Task: estimate the r2SCAN result for TiRuNiAl (1 1 0) (P4mm) (8.6 Å thick film).
Answer: density of electronic states g(E) within roughly 0.2 eV on either side of the Fermi level 0.448 states/eV per atom

Task: estimate the PBEsol+D3(BJ) result for a 2D form of rhombohedral bismuth triiodide (layer number N = 1).
Answer: CBM depth below vacuum 3.99 eV

Q: What does PBE0@PBE give for barium antimonate (11$\bar{2}$0) (P$\bar{3}$1m) (10.8 Å thick film)?
A: The CBM depth below vacuum is 4.12 eV.

Q: What does r2SCAN give for Ta incorporated on the Hf sublattice (Ta$_{Hf}$) (site 2 of 3) in Hf$_{5}$Zr (P$\bar{6}$m2) (sublattice concentration 1/20)?
A: The density of electronic states g(E) within roughly 0.4 eV on either side of the Fermi level is 0.832 states/eV per atom.

Q: What does PBEsol give for Ba$_{2}$SrSi$_{6}$ (11$\bar{2}$0) (P$\bar{3}$m1) (8.0 Å thick film)?
A: The surface energy per unit area is 0.63 J/m^2.

Task: estimate the PET-OMAD-S+D3(BJ) (machine-learned potential) result for a neutral In-on-Sb antisite (In$_{Sb}$) in InAlSb$_{2}$ (I$\bar{4}$2d) (32 atoms per supercell, pure elements as reference).
Answer: defect formation enthalpy ΔH$_{f}$ 1.83 eV

Task: estimate the PBE result for HZO (1 1 0) (I4$_{1}$/a) (7.1 Å thick film) (remark: doubtful: it includes the strain energy of another functional's geometry).
Answer: surface energy per unit area 0.93 J/m^2

Q: What does PBEsol give for N incorporated on the O sublattice (N$_{O}$) in yttrium orthoaluminate (R$\bar{3}$c) (16.7% N doping)?
A: The net spin magnetic moment per cell is 1 Bohr magnetons and the maximum spin magnetic moment on a single atom is 0.682 Bohr magnetons.

Q: What does LDA give for Hf$_{4}$SnGeSi$_{2}$O$_{16}$ (P$\bar{4}$m2) (remark: doubtful: it includes the strain energy of another functional's geometry)?
A: The ΔH$_{mix}$ relative to Hf$_{2}$SnSiO$_{8}$ (I$\bar{4}$m2) and Hf$_{2}$GeSiO$_{8}$ (I$\bar{4}$m2) is 2.416 meV/atom.

Q: What does HSE06 give for Cd₃SSeTe (P3m1)?
A: The calculated smallest valence-to-conduction band gap at the same k-point is 0.815 eV.

Task: estimate the HSE06@PBE result for Tl3AsSeS2 (Cm).
Answer: calculated energy band gap 1.25 eV

Q: What does PBEsol give for NbMo$_{5}$ (1 0 0) (P2/m) (8.3 Å thick film) (remark: doubtful: it includes the strain energy of another functional's geometry)?
A: The surface energy per unit area is 3.56 J/m^2.

Task: estimate the PBE result for Al incorporated on the Ti sublattice (Al$_{Ti}$) in nickel orthotitanate (Fd$\bar{3}$m) (25% Al doping).
Answer: net spin magnetic moment per cell 15 Bohr magnetons and maximum spin magnetic moment on a single atom 1.480 Bohr magnetons

Task: estimate the SCAN result for a neutral S monovacancy (V$_{S}$) (next to 2 Sn and 1 Zr) in a sheet of ZrSn$_{2}$S$_{6}$ (27-site supercell) (remark: doubtful).
Answer: VBM depth below vacuum 6.27 eV

Q: What does r2SCAN give for ε-iron monosilicide (0 0 1) (6.6 Å thick film) (remark: doubtful)?
A: The mean distance to the closest neighbouring atom is 2.285 Å, the extent of the slab's atomic coordinates along the surface normal is 5.153 Å and the smallest interatomic separation is 2.266 Å.

Q: What does revPBE give for a neutral Co-on-Ag antisite (Co$_{Ag}$) in CoAgAl$_{2}$ (P4/mmm) ((001) biaxial strain ε = -2.4% (indexed on the ordered crystal's axes), 32 atoms per cell)?
A: The density of electronic states g(E) within roughly 0.4 eV on either side of the Fermi level is 0.451 states/eV per atom, the spin polarization around the Fermi energy is 7.01 % and the maximum spin magnetic moment on a single atom is 0.486 Bohr magnetons.

Task: estimate the PBEsol result for the (010) surface of Ti2NbCN2 (Imm2) (8.6 Å film).
Answer: vacuum work function 3.14 eV

In the lab, CdTe (phase not stated) shows an ionisation energy of 5.78 eV (p-type, quoted as hole affinity).
Q: What does PBEsol give for hexagonal cadmium telluride (11$\bar{2}$0) (6.9 Å thick film)?
A: The VBM depth below vacuum is 5.47 eV.

In experiments on SnO2 (P42/mnm), the shear modulus is 98 GPa (polycrystal, 293 K) and the Young's modulus is 236 GPa (298 K).
Task: estimate the MACE-MPA-0 (machine-learned potential) result for anatase-type tin dioxide.
Answer: G$_{H}$ 42.36 GPa, Young's modulus (Voigt–Reuss–Hill average) 113.7 GPa, c$_{11}$ 234.4 GPa, c$_{12}$ 53.20 GPa, c$_{13}$ 88.74 GPa and c$_{33}$ 155.6 GPa

Q: What does HSE06 give for SiSn (1 0 0) (Pmma) (H-capped slab of thickness 8.3 Å)?
A: The CBM depth below vacuum is 3.16 eV.

Experimentally, Ni (Fm-3m) has a mean surface energy of 2.28 J/m² (solid-vapor surface).
Task: estimate the PW91 result for the (001) surface of Ni (Fm-3m) (6.9 Å film) (remark: doubtful: it includes the strain energy of another functional's geometry).
Answer: surface energy per unit area 2.21 J/m^2

Q: What does LDA give for Ag incorporated on the Ca sublattice (Ag$_{Ca}$) (4-fold site) in orthorhombic dicalcium stannide (sublattice concentration 1/16)?
A: The calculated HOMO-LUMO gap is 0.000 eV.

Task: estimate the PBEsol result for P substituting for S (next to 1 Cd and 3 Mg) in Cd2MgS3 (P3m1) (1 in 12).
Answer: energy of substitution 3.16 eV

Task: estimate the r2SCAN result for β-gallium oxide (0 0 1) (22.3 Å thick film) (remark: doubtful: it includes the strain energy of another functional's geometry).
Answer: surface energy per unit area 1.36 J/m^2

Task: estimate the r2SCAN+D3(BJ) result for a 2D form of In$_{5}$GaSe$_{6}$ (Cm) (layer number N = 1) (remark: doubtful).
Answer: VBM depth below vacuum 6.20 eV

Q: What does r2SCAN give for TaNb$_{2}$CN$_{2}$ (0 1 0) (Imm2) (4.4 Å thick film)?
A: The vacuum work function is 3.09 eV.

Experiment gives Sr2MnO4 (I4/mmm) a = 3.787, c = 12.496 Å (β, K2NiF4 type, data taken at 300 and 4.2 K, neutron powder diffraction).
Q: What does PBE give for Sr2MnO4 (I4/mmm)?
A: The a is 3.808 Å and the unit cell dimension c is 12.60 Å.

Experiment gives Au (Fm-3m) a work function of 5.5 eV ((111) face, two-photon photoemission).
Q: What does r2SCAN give for body-centered cubic gold (1 1 1) (17.8 Å thick film)?
A: The vacuum work function is 4.97 eV.

Task: estimate the PBE result for an As-on-S substitution (As_S) in NbSeSBr₂ (C2/m) (1 of 6 replaced).
Answer: calculated width of the largest electronic gap close to E$_{F}$ 0.425 eV and calculated HOMO-LUMO gap 0.158 eV

Experiment gives Cu (Fm-3m) a mean surface energy of 1.725 J/m² (crystal-vapor).
Task: estimate the MS2 result for 4H-copper (0001) (6.2 Å thick film) (remark: doubtful: it includes the strain energy of another functional's geometry).
Answer: surface energy per unit area 1.72 J/m^2

Q: What does r2SCAN give for NbWMoSi$_{6}$ (1 0 0) (Fmm2) (6.8 Å thick film)?
A: The density of electronic states g(E) within roughly 0.2 eV on either side of the Fermi level is 0.724 states/eV per atom.

Task: estimate the r2SCAN result for Sn3SiGe4 (Cm).
Answer: calculated HOMO-LUMO gap 0.000 eV